Formula  Symmetry  System  Method  Remark  Result  experiment
Si3Ge2Sn  P3m1  neutral germanium-on-silicon antisite (next to 1 Ge and 3 Sn), 24 atoms per supercell, pure elements as reference  DFT-PBE  doubtful: it includes the strain energy of another functional's geometry  energy of formation 0.0 eV  -
mercury sulfide (HgS)  -  (110) thin film, ~12 Å thick, outermost S replaced by Se  HSE06@PBE  -  calculated smallest direct gap 1.034 eV  -
scandium nitride (ScN)  -  (110) thin film, ~10 Å thick, outermost Sc replaced by Ta  DFT-PBEsol  -  density of states within about 0.2 eV of the Fermi energy 0.477 states/eV per atom  -
indium gallium aluminum nitride (InGaAl2N4)  P3m1  -  DFT-PBEsol  -  unit-cell edge length a 3.226 angstrom; unit-cell parameter c 10.55 angstrom; crystal density 5.144 g cm⁻³; average nearest-neighbour interatomic distance 1.932 angstrom; minimum interatomic distance 1.871 angstrom  -
hafnium ditelluride (HfTe2)  -  neutral tellurium-on-hafnium antisite in a sheet, periodic cell with 36 atoms  hybrid DFT (HSE06)  doubtful: this k-mesh is coarse for a metal  work function Φ 4.5 eV  -
Cs2S3  Cmc21  (100) surface, 15.1 Å film  PW91  -  CBM depth below vacuum 2.8 eV  -
Ge3N4  P31c  neutral N vacancy (site 4 of 4), 28-atom cell, Ge-rich  MACE-MPA-0 (machine-learned potential)  -  energy of formation 1.7 eV  -
MoCrAl  I4mm  -  PW91  doubtful  density of states within about 0.2 eV of the Fermi energy 0.895 states/eV per atom; avg. Fermi velocity vF 2.777 10⁵ m/s  -
wurtzite zinc telluride  -  (11-20) facet, d_slab = 8.7 Å  MACE-MPA-0+D3(BJ) (machine-learned potential)  -  γ_surf 0.4 J/m2  ZnTe (F-43m): surface energy 0.56 J/m² ((110) face, fracture energy, fracture experiments)
Ni3Al4 intermetallic  C2/m  (001) facet, d_slab = 13.6 Å  vdW-DF-cx  -  work function Φ 4.2 eV  -
rock-salt lead selenide  Fm-3m  -  PET-OMat-S (machine-learned potential)  -  volume per atom 30 A^3/atom  volume 28.45 Å³/atom (120 K, diffraction)
Ca3Au intermetallic  Pnma  (100) facet, d_slab = 7.8 Å  DFT-PBEsol  -  average nearest-neighbour interatomic distance 3.064 angstrom; film thickness (nucleus to nucleus) 6.096 angstrom; minimum interatomic distance 3.027 angstrom  -
ZrPI  P3m1  two-dimensional structure, 1 layer thick  r2SCAN+rVV10  -  formation energy -1.0 eV per atom  -
RbBa2PCl2  P-6m2  (11-20) surface, 8.9 Å film  DFT (r2SCAN)  doubtful: it includes the strain energy of another functional's geometry  γ_surf 0.5 J/m2  -
Lu2PBi  R-3m  -  DFT-PBE  -  density of states within about 0.2 eV of the Fermi energy 0.318 states/eV per atom; avg. Fermi velocity vF 5.640 10⁵ m/s  -
K4ZnAs2  R-3m  neutral K interstitial, 28-atom cell, from the pure elements  PW91  doubtful: it includes the strain energy of another functional's geometry  energy of formation 0.7 eV  -
Zn2Ca2S3Se  P3m1  (11-20) facet, d_slab = 4.2 Å  DFT (LDA)  -  CBM depth below vacuum 3.2 eV  -
tantalum nitride (TaN)  P63/mmc  (10-10) facet, d_slab = 5.0 Å  SevenNet-0 (machine-learned potential)  -  γ_surf 1.4 J/m2  -
TiIrO4  Cmmm  neutral O vacancy (next to 2 Ir and 1 Ti), 24-atom cell, from the pure elements  DFT-PBE  -  energy of formation 3.4 eV  -
HgZnMg2STe3  Pmm2  -  DFT (LDA)  -  polycrystalline longitudinal sound velocity 3.567 km s⁻¹; vt (polycrystal) 1.651 km s⁻¹; Debye temperature derived from elastic moduli 180.5 K  -
gudmundite (FeSbS)  -  -  PET-OMat-S (machine-learned potential)  -  volume per atom 17 A^3/atom  volume 16.59 Å³/atom (diffraction)
LiBiO2  Pmm2  neutral F interstitial, under +4.5% of biaxial strain in the (100) plane (on the ordered crystal's own axes), 32-atom cell, from the pure elements  PBEsol+D3(BJ)  doubtful: it includes the strain energy of another functional's geometry  energy of formation -2.8 eV  -
CaF2  -  (111) film, about 13 Å thick, with Br for the outermost F  DFT-PBE  -  IP 7.5 eV  -
PtAl intermetallic  P4/mmm  -  PET-OMat-S (machine-learned potential)  -  formation energy -0.9 eV per atom  PtAl (P213): formation enthalpy -47.95 kcal/mol (298 K)